Calculated properties

| Formula | Symmetry | Case | Functional | Result | expt. |
|---|---|---|---|---|---|
| Y2Cr2S5 | Pca21 | - | r2SCAN+rVV10 | atomic volume 19.9 Å³/atom | - |
| KInSe₂ | I4/mcm, #140 | - | DD-r2SCANH with spin-orbit coupling | calculated band-gap energy 3.19 eV | KInSe2 (C2/c): optical gap = 2.71 eV (at an unstated temperature, from a Tauc plot of absorption, on a film) |
| CuHgPCl | P21/c | - | r2SCAN+rVV10 | volumetric mass density 6.31 g/cm^3; formation energy with respect to competing phases 65 meV per atom; E_coh 2.81 eV atom⁻¹ | - |
| MgInSi | P2₁/c, #14 | - | r2SCAN meta-GGA | total magnetic moment per atom 0.00 μB per atom | - |
| Li₄Co₃CrO₈ | R3̄m, #166 | - | r2SCAN+U | E_form -1.87 eV atom⁻¹ | - |
| FeHgSn₂ | P1, #1 | - | r2SCAN meta-GGA | E_form 0.05 eV atom⁻¹ | - |
| PbMnO(BO₃) | Pnma, #62 | - | r2SCAN+U+rVV10 | incompressibility 79 GPa | - |
| NaLi5S3 | Imm2 | - | diffusion Monte Carlo on cohesion (with LDA's fixed nodes) | atomisation energy per atom calculated with diffusion QMC 3.46 eV atom⁻¹ | - |
| YB₄ (yttrium tetraboride) | P4/mbm, #127 | metal: Al, role: anode | r2SCAN meta-GGA | Al storage capacity down to 0.05 V 0 mAh/g | - |
| Co₅Si₃ | P6₃/mcm, #193 | (101̄2)-oriented surface | r2SCAN meta-GGA | surface energy per unit area 1.72 J/m2 | - |
| W₂₆S₅₃ | Pm, #6 | - | HSE06 hybrid DFT | calculated minimum direct energy gap 1.72 eV | - |
| BaBe₂P₂ | I4/mmm, #139 | - | r2SCAN meta-GGA | incompressibility 71 GPa | - |